Computed values

When Co3Ni (space group P-6m2, No. 187) is calculated with PBEsol, the calculated bandgap is 0.00 eV.
When NaPb3 (space group Pm-3m) is calculated with PBEsol (remark: doubtful), the mean Fermi speed is 6.000 10⁵ m/s.
When ZrW2TaSi8 (space group C222, No. 21) is calculated with PET-OMat-S (machine-learned potential), the lowest Γ-point phonon frequency excluding acoustic modes (imaginary reported as negative) is 107.3 cm-1.
As measured, BN (F-43m) has a formation enthalpy of -266.8 kJ/mol (cubic (c-BN), 298 K, fluorine combustion calorimetry). We ran SevenNet-0 (machine-learned potential) on zincblende BN (remark: doubtful: it includes the strain energy of another functional's geometry) and found that its enthalpy of formation is -1.25 eV per atom.
When InGaPAs (space group R3m, No. 160) is calculated with PBE+D3(BJ), the V/N is 24.7 Å³ per atom.
Experimentally, K (Im-3m) has a volume of 71.77 Å³/atom (66 K, diffraction). When K (space group Im-3m) is calculated with r2SCAN, the V/N is 76.4 Å³ per atom.
We ran r2SCAN on ordered Na0.5Li0.5Se (space group P63/mmc, No. 194) (on the lattice of NaLiS2) and found that its calculated minimum vertical band gap is 1.010 eV.
Experimentally, unstrained Te (trigonal, P3121) has a highest zone-centre phonon of 140 cm⁻¹ (300 K, Raman scattering). When t-Te (-3% uniaxial strain along [1-100]) is calculated with PBE+D3(BJ) (remark: without LO-TO splitting), the ω_max(Γ) is 127 cm-1.
When Mg2InAl3O8 (space group R-3m, No. 166) is calculated with PBEsol, the lowest Γ-point phonon frequency excluding acoustic modes (imaginary reported as negative) is 143.9 cm-1.
We ran PBE on In2GeSiO7 (space group Cm, No. 8) (+3% biaxial strain in the (001) plane) (remark: doubtful) and found that its hole effective mass (harmonic mean over directions) is 7.177 m_0.
We ran PBE on Fe3Co2Pt (space group P2/m) (+0.75% biaxial strain in the (001) plane) and found that its density of electronic states g(E) within roughly 0.2 eV on either side of the Fermi level is 0.744 states/eV per atom, its spin polarisation of the electronic states near the Fermi level is -54.59 %, its largest on-site spin moment is 2.761 Bohr magnetons, its energy difference ΔE with respect to the unstrained lattice is 1.325 meV atom⁻¹ and its average in-plane stress (tensile positive) is 2.442 GPa.
We ran PBEsol on C2Si3 (space group Cm, No. 8) and found that its minimum first-shell distance around C is 1.572 Å and its largest C–ligand distance in the first coordination shell is 1.923 Å.
When an atomically thin sheet of HfSe2 is calculated with PBEsol, the hole effective mass (harmonic mean over directions) is 0.164 m_0.
When FePt2Mn (space group Pmmm, No. 47) is calculated with PBEsol, the lattice parameter a is 2.725 Å, the b-axis length is 3.664 Å, the length of lattice vector c is 5.445 Å, the theoretical density is 15.30 g/cm^3, the avg. NN distance rNN is 2.655 Å and the minimum first-shell distance around Pt is 2.651 Å.
When ZnMn2Te3 (space group P-3m1) is calculated with SevenNet-l3i5 (machine-learned potential) (remark: doubtful: it relaxed to a cell whose proportions differ from the given one's by over 8%), the V/N is 23.6 Å³ per atom.
When Ni (Fm-3m) is measured, the saturation moment per atom is 0.606 μB (fcc, 0 K). When Ni is calculated with PBE, the total magnetic moment per atom is 0.67 μ_B/atom.
We ran PW91 on CeMg (space group Pm-3m, No. 221) (+2.4% uniaxial strain along [001], other dimensions held) (remark: doubtful) and found that its density of electronic states g(E) within roughly 0.2 eV on either side of the Fermi level is 3.659 states/eV per atom.
When GaAl2PAs2 (space group I-4m2) (+2% biaxial strain in the (001) plane) is calculated with r2SCAN (remark: without LO-TO splitting), the ω_max(Γ) is 408 cm-1.
In the lab, unstrained AlN (P63mc) shows a volume of 10.43 Å³/atom (diffraction). We ran rSCAN on AlN (-3% biaxial strain in the (11-20) plane) and found that its V/N is 9.9 Å³ per atom.
We ran PBEsol on W2MoSi6 (space group C222, No. 21) (-1.5% uniaxial strain along [100]) and found that its largest Mo–ligand distance in the first coordination shell is 2.680 Å and its average transverse strain is 0.297 %.
We ran PBEsol on TlCuSnN2 (space group P-4m2) and found that its calculated bandgap is 0.00 eV.
We ran PBE on Mn6IrPt (space group P-6m2) (+0.5% biaxial strain in the (0001) plane) and found that its lattice parameter a is 5.224 Å, its length of lattice vector c is 4.028 Å, its theoretical density is 12.51 g/cm^3, its avg. NN distance rNN is 2.438 Å, its minimum first-shell distance around Ir is 2.593 Å and its largest Ir–ligand distance in the first coordination shell is 2.615 Å.
When Mn2CuAgIn8 (space group P422) is calculated with PBE, the total magnetic moment per atom is 0.00 μ_B/atom.
When ZrF (space group Fm-3m, No. 225) (at 10 GPa) is calculated with LDA, the density of electronic states g(E) within roughly 0.2 eV on either side of the Fermi level is 0.789 states/eV per atom and the mean Fermi speed is 5.709 10⁵ m/s.